First-principles data

DFT (PBE) gives B4Ca2Co2Rh3 (Fmmm, No. 69) a cell volume per atom of 12.8 Å^3/atom.
MEAM (force field) gives FePt3 (P4/mmm, No. 123) (+2.25% biaxial strain in the (001) plane) a cell volume per atom of 14.4 Å^3/atom. When unstrained FePt3 (Pm-3m) is measured, the volume is 14.42 Å³/atom (diffraction).
revPBE predicts that t-HfO2 (-2% biaxial strain in the (110) plane) has a cell volume per atom of 11.2 Å^3/atom. As measured, unstrained HfO2 (P21/c) has a volume of 11.53 Å³/atom (diffraction).
PET-MAD-S 1.6 (machine-learned potential) gives LiAgIn2 (F-43m) a cell volume per atom of 20.1 Å^3/atom.
PBE+D3(BJ) predicts that KSb2NbO6 (P4mm) has a cell volume per atom of 15.8 Å^3/atom.
r2SCAN meta-GGA gives O5TiW (Amm2, No. 38) (+2.4% biaxial strain in the (010) plane) a cell volume per atom of 13.4 Å^3/atom.
r2SCAN meta-GGA predicts that ThNi2Ge2 (I4/mmm) (+0.75% biaxial strain in the (001) plane) has a cell volume per atom of 16.9 Å^3/atom.
DFT (PBEsol) gives gamma-CuTi (P4/nmm, No. 129) a cell volume per atom of 13.8 Å^3/atom. In the lab, it shows a volume of 14.22 Å³/atom (diffraction).
DFT (PBE) gives F6K2MgNi (Fm-3m, No. 225) (at 5 GPa) a cell volume per atom of 12.6 Å^3/atom.
vdW-DF gives PbSi (P6_3mc, No. 186) a cell volume per atom of 33.2 Å^3/atom.
DFT (PBE) gives BaFe2HfO6 (R3, No. 146) a cell volume per atom of 12.7 Å^3/atom.
r2SCAN meta-GGA predicts that Y2Hf2O5Se2 (I4/mmm) (at 4 GPa) has a cell volume per atom of 16.6 Å^3/atom.